According to r2SCAN meta-GGA, Ag8MgAl7O16 in R-3m has a density of 6.23 g/cm³, an energy above competing phases of 17 meV/atom, a cohesive energy of 5.07 eV/atom and a states at Fermi level of 0.27 per eV per atom.
At the r2SCAN meta-GGA level, a (010) slab of LiFeO<sub>2</sub> in Cmc2<sub>1</sub> shows a work function of 4.35 eV.
According to r2SCAN meta-GGA, RhGeO4 in Cmmm has a volume of 9.9 Å³ per atom.
At the HSE06 hybrid DFT level, Ba<sub>4</sub>O(O<sub>2</sub>)<sub>3</sub> in C2/m shows a formation energy of -2.03 eV per atom.
At the r2SCAN+U level, a (100) slab of BaTi<sub>6</sub>O<sub>12</sub> in I4/m shows an ionization energy of 3.42 eV.
At the r2SCAN meta-GGA level, VZn in Cmme shows a formation energy of -0.07 eV per atom.
At the B3LYP level, BeCd<sub>7</sub>SnSi<sub>7</sub>As<sub>12</sub>P<sub>4</sub> in P1 shows a formation energy of -0.20 eV per atom.
At the r2SCAN meta-GGA level, ZrMnGe in Pnma (transition: Néel) shows an energy of disordered spins above the order of 137 meV per spin, a share of their size that disordered spins keep of 99 % and a change of pressure as the spins disorder of 0.5 GPa.
At the vdW-DF3-opt2 level, Hg2Mo3I8 in P-1 shows a magnetic moment of 0.00 μB per atom.
According to r2SCAN+rVV10, against HSE06's band edges, Mg on In's site in InTeI in P21/c has a defect's acceptor level, above the valence-band top of 0.84 eV and a defect's deepest level, from the nearer band edge of 0.84 eV.
At the r2SCAN meta-GGA level, a (114) slab of V<sub>3</sub>WRe<sub>5</sub>Al in I4/mmm shows a surface energy of 3.73 J/m².
According to r2SCAN meta-GGA, Ba<sub>5</sub>TaMo<sub>4</sub>O<sub>9</sub>F<sub>21</sub> in P1 has a hole self-trapping energy of 1.43 eV and a depth of the self-trapped hole's level of 3.30 eV.
As measured, Ta2O5 (Pmmm) has a volume of 12.73 Å³/atom (diffraction). At the HSE06 hybrid DFT level, B-Ta<sub>2</sub>O<sub>5</sub> shows a volume of 12.0 Å³ per atom.
According to r2SCAN meta-GGA, Cs10LaIr9O30 in R-3m has a shear modulus of 20 GPa and a Young's modulus of 54 GPa.
According to r2SCAN+rVV10, against HSE06's band edges, interstitial H in Cu3TaTe4 in P-43m has a defect's donor level, below the conduction-band bottom of 1.24 eV, a defect's acceptor level, above the valence-band top of 0.91 eV, a defect's deepest level, from the nearer band edge of 0.80 eV and a formation energy of interstitial H⁺ at the valence-band top of 1.29 eV.
At the r2SCAN meta-GGA level, Ni<sub>3</sub>VW<sub>2</sub>O<sub>12</sub> in P2/c shows a volume of 10.3 Å³ per atom.